- PNbO$_{4}$ [Cmcm]: SevenNet-l3i5 (machine-learned potential) (remark: doubtful: it relaxed to a cell whose proportions differ from the given one's by over 8%; without LO-TO splitting) ω$_{max}$(Γ) 1010 cm^-1
- In$_{4}$P$_{3}$Sb [Pmm2]: HSE06 (remark: without LO-TO splitting) ω$_{max}$(Γ) 327 cm^-1
- cesium indium tungsten oxide CsInW$_{2}$O$_{8}$ [P$\bar{3}$m1]: PET-OMat-S (machine-learned potential) G$_{VRH}$ 18.59 GPa, E$_{Hill}$ 44.88 GPa, C11 70.76 GPa, C12 27.90 GPa, C13 12.32 GPa, C33 23.71 GPa
- Au$_{3}$Li intermetallic [P4/mmm]: HSE06 calculated band gap 0.0 eV
- magnesium molybdenum oxide MgMo$_{2}$O$_{4}$ [Fd$\bar{3}$m], under 9 GPa pressure: PBEsol+DMFT calculated band gap 0.0 eV
- TaNbV$_{2}$Al$_{2}$ intermetallic [Imm2]: r2SCAN+SOC average DOS within approximately ±0.4 eV of the Fermi level 0.792 states/eV per atom, energy of mixing ΔE$_{mix}$ (reference states: TaVAl and NbVAl, both in space group Imma) 2.458 meV/atom
- tantalum boride TaB$_{2}$ [Pmmn]: PBEsol average volume per atom 10 Å³/atom; vs measured: TaB2 (P6/mmm): volume = 8.93 Å³/atom (diffraction)
- yttrium aluminum nitride Y$_{3}$AlN$_{4}$ [R3m]: MS-PBEl average volume per atom 16 Å³/atom
- La$_{2}$Rh$_{2}$Ag intermetallic [P2/m]: vdW-DF average DOS within approximately ±0.2 eV of the Fermi level 0.564 states/eV per atom
- scandium tantalum oxide ScTaO$_{4}$ [I$\bar{4}$m2]: HSE06 calculated band gap 3.7 eV
- ScTiAl$_{4}$ intermetallic [F$\bar{4}$3m]: r2SCAN (remark: without LO-TO splitting) ω$_{max}$(Γ) 523 cm^-1
- TiNbIn [I4mm]: HSE03 calculated band gap 0.0 eV